First-principles data

We ran HISS on a (100) slab of CsCdAs (about 9 Å thick (on the ordered crystal's own axes)) and found that its calculated smallest direct gap is 1.226 eV.
When cobalt sulfarsenide (space group Pmn2_1, No. 31) is calculated with mBEEF, the calculated smallest direct gap is 1.231 eV.
When Sr3CaS4(110) surface (space group P4/mmm, No. 123) (14.7 Å film) is calculated with DFT-HSE06, the calculated smallest direct gap is 3.488 eV.
We ran DFT-r2SCAN on ZnGa4As4S(11-20) surface (space group R3m, No. 160) (4.0 Å film) and found that its calculated smallest direct gap is 2.186 eV.
When BeCdZnTe3(11-20) surface (space group P3m1, No. 156) (6.4 Å film) is calculated with mBEEF, the calculated smallest direct gap is 2.236 eV.
We ran DFT-HSE06 on ScInN2 (space group Pmma, No. 51) and found that its calculated smallest direct gap is 1.946 eV.
When the (11-20) surface of Cd2SSe (space group P3m1) (8.4 Å film) is calculated with HSE06@PBE, the calculated smallest direct gap is 2.523 eV.
We ran mBEEF on PbClI (space group P4/nmm, No. 129) and found that its calculated smallest direct gap is 3.172 eV.
When YBiV2O8(100) surface (space group I-4m2, No. 119) (7.2 Å film) is calculated with HSE12+SOC, the calculated smallest direct gap is 4.805 eV. Experimentally, bulk Bi0.5Y0.5VO4 (alloy, I41/amd) has a band gap of 2.7 eV (diffuse reflectance onset).
We ran HISS+SOC on PbTe2(001) surface (space group Pnnm, No. 58) (9.5 Å film) and found that its calculated smallest direct gap is 0.606 eV.
We ran DFT-PBEsol on the (11-20) surface of MgCN2 (space group P63/mmc) (6.5 Å film) and found that its calculated smallest direct gap is 3.313 eV.
When Cs2SiH2F4 (space group C2/m, No. 12) is calculated with DFT-HSE06, the calculated smallest direct gap is 7.324 eV.
We ran HISS on LiAgC2(11-20) surface (space group P-6m2, No. 187) (3.8 Å film) and found that its calculated smallest direct gap is 4.625 eV.
When bismuth phosphate (space group Cmcm, No. 63) is calculated with HSEsol, the calculated smallest direct gap is 5.389 eV.
When RbMgAgTe2(100) surface (space group I-4m2, No. 119) (9.0 Å film) is calculated with HISS+SOC (remark: doubtful: the cells may differ in a second way, such as a distortion that only some of them made, so their differences needn't come from the stated change), the calculated smallest direct gap is 2.348 eV.
We ran DFT-HSE06 on KTlI2(11-20) surface (space group R-3m, No. 166) (9.8 Å film) and found that its calculated smallest direct gap is 3.833 eV.